When Ba2YNbO6 (Fm-3m) is measured, the highest zone-centre phonon is 806 cm⁻¹ (powder, Raman). Calculations on Ba$_{2}$YNbO$_{6}$ in Fm$\bar{3}$m with DFT-PBE (remark: without LO-TO splitting) yield a highest phonon wavenumber at q = 0 (without LO–TO splitting) of 776 cm⁻¹. With r2SCAN+D3(BJ)-ATM, we obtain for ZnCdC2O6 in R-3 (remark: without LO-TO splitting) a highest phonon wavenumber at q = 0 (without LO–TO splitting) of 1413 cm⁻¹. Calculations on NaH in Fm-3m with DFT-PBEsol yield a calculated bandgap of 3.6 eV. With optB88-vdW, we obtain for AuBiCl4 in C2/m an average volume per atom of 29 Å³ per atom. Calculations on Ta$_{2}$WSi$_{6}$ in C222 with LAK (remark: doubtful: it includes the strain energy of another functional's geometry) yield a formation enthalpy of -0.3 eV per atom. Calculations on Zr2GeSiO8 in I-4 (-0.8% uniaxial strain along [100]) with HSE06@PBE yield a calculated minimum direct band gap of 6.241 eV. With DFT-PBEsol, we obtain for ordered Sr$_{0.5}$Ca$_{0.5}$TaO$_{3}$ in I$\bar{4}$2m (under biaxial strain of -1.5% in the (110) plane) a relative change in the (110) interplanar spacing of 0.691 %. With PET-OMAD-S (machine-learned potential), we obtain for Pt$_{3}$PdGeSi$_{3}$ in Pm (under biaxial strain of -3% in the (010) plane) an average volume per atom of 15 Å³ per atom. With DFT-PBE, we obtain for GeSi$_{2}$N$_{4}$ in Pm (uniaxial strain ∥ [001]: -2%) a m$_{e}$* of 0.41 m_0. With DFT-PBE, we obtain for ordered In$_{0.75}$Al$_{0.25}$Sb$_{0.75}$As$_{0.25}$ in Pmmm (uniaxial strain ∥ [100]: +0.8%) a maximum first-shell bond length around aluminum of 2.944 Å and an average strain perpendicular to the loading direction of -0.288 %. With DFT-PBE, we obtain for RbKCl2 in P4/mmm (-1.6% uniaxial strain along [001]) an ε(0) of 9. In experiments on InN (F-43m), the highest zone-centre phonon is 457 cm⁻¹ (film, Raman scattering). With GFN1-xTB (tight binding), we obtain for rock-salt InN (-2.25% equibiaxial strain in (001), other strain components zero) (remark: without LO-TO splitting) a highest phonon wavenumber at q = 0 (without LO–TO splitting) of 298 cm⁻¹. Calculations on ZrWC in P3m1 (on the lattice of TiWC) with DFT-PBE yield a DOS near E$_{F}$ (about ±0.2 eV) of 0.625 states/eV per atom and a Fermi velocity averaged over the Fermi surface of 2.565 10⁵ m/s. With DFT-PBE, we obtain for GeScSbSe$_{2}$Te$_{2}$ in I$\bar{4}$m2 (ε = +2.4% along [001], all other strain components zero) (remark: doubtful) a DOS near E$_{F}$ (about ±0.2 eV) of 0.190 states/eV per atom. With SevenNet-0 (machine-learned potential), we obtain for Sr$_{2}$ZrNbO$_{6}$ in P4/mmm a bulk modulus B$_{0}$ of 157 GPa. Calculations on SnGe3Br8 in P-6m2 (-1.5% biaxial strain in the (0001) plane) with rev-vdW-DF2 yield a cell parameter a of 3.864 Å, a cell length c of 29.64 Å, a density ρ of 4.228 g/cm³, a mean nearest-neighbor separation of 2.888 Å, a shortest bond length from Sn to its first coordination sphere of 2.983 Å and a maximum first-shell bond length around tin of 2.983 Å. Calculations on ordered Hf$_{0.5}$Ti$_{0.5}$N in P$\bar{6}$m2 with DFT-PBE yield an average volume per atom of 11 Å³ per atom. Calculations on Ga$_{3}$PAs$_{2}$ in P3m1 (at 2 gigapascals) with DFT (LDA) yield a m$_{e}$* of 0.15 m_0. With PET-OMAD-S (machine-learned potential), we obtain for TaSiC$_{2}$ in P3m1 a softest optical mode frequency at q = 0 (negative if unstable) of 44.97 cm⁻¹. With DFT-PBEsol, we obtain for a two-dimensional (2D) nanosheet of In$_{2}$ScSbSe$_{2}$Te$_{4}$ (remark: doubtful) an EA of 5.2 eV. With DFT (LDA), we obtain for a two-dimensional (2D) nanosheet of Bi$_{3}$P$_{4}$ a DOS near E$_{F}$ (about ±0.2 eV) of 0.654 states/eV per atom. In the lab, HfO2 (P21/c) shows a bulk modulus of 195 GPa (X-ray diffraction under pressure). With MACE-MPA-0+D3(BJ) (machine-learned potential), we obtain for monoclinic HfO2 in P21/c a bulk modulus B$_{0}$ of 195 GPa. With EAM (force field), we obtain for Ti$_{3}$Al in P6$_{3}$/mmc (under biaxial strain of -1.5% in the (0001) plane) a softest optical mode frequency at q = 0 (negative if unstable) of 133.2 cm⁻¹. Calculations on W3Mo5N8 in Cm (+1.5% uniaxial strain along [001]) with DFT-PBE yield an average volume per atom of 10 Å³ per atom. In experiments on unstrained InAs (zinc blende, F-43m), the highest zone-centre phonon is 217.3 cm⁻¹ (300 K, Raman). Calculations on cubic InAs in F$\bar{4}$3m (under +2.25% shear between [001] and [110]) with PET-OMat-S (machine-learned potential) (remark: without LO-TO splitting) yield a highest phonon wavenumber at q = 0 (without LO–TO splitting) of 200 cm⁻¹. With MACE-MPA-0 (machine-learned potential), we obtain for ordered In$_{0.75}$Ga$_{0.25}$Sb in P$\bar{4}$3m an average volume per atom of 34 Å³ per atom. With DFT-r2SCAN, we obtain for K$_{2}$CoO$_{2}$ in P2$_{1}$/c a magnetic moment of 0.0 μ_B/atom. Calculations on K$_{2}$PdF$_{4}$ in I4/mmm with rSCAN yield a DOS near E$_{F}$ (about ±0.2 eV) of 0.249 states/eV per atom. With DFT (LDA), we obtain for HfTi3N4 in Cmmm (+1.5% shear strain between [100] and [010]) a DOS near E$_{F}$ (about ±0.2 eV) of 0.389 states/eV per atom, a total energy per atom referenced to zero strain of 1.107 meV/atom and a shear stress of 2.426 GPa. When unstrained Mn3O4 (I41/amd) is measured, the volume is 11.25 Å³/atom (295 K, diffraction). Calculations on tetragonal spinel Mn$_{3}$O$_{4}$ (uniaxial strain ∥ [001]: -1.5%) with MACE-MPA-0 (machine-learned potential) (remark: not the ground state) yield an average volume per atom of 12 Å³ per atom. Calculations on ordered Ga$_{0.5}$Al$_{0.5}$As$_{0.5}$Sb$_{0.5}$ in R3m (at 2 gigapascals) with DFT-PBE (remark: without LO-TO splitting) yield a highest phonon wavenumber at q = 0 (without LO–TO splitting) of 327 cm⁻¹. With HSE06@PBE, we obtain for ordered In$_{1.5}$Ga$_{0.5}$O$_{3}$ in R3 (uniaxial strain ∥ [0001]: +1.2%) a calculated minimum direct band gap of 2.693 eV.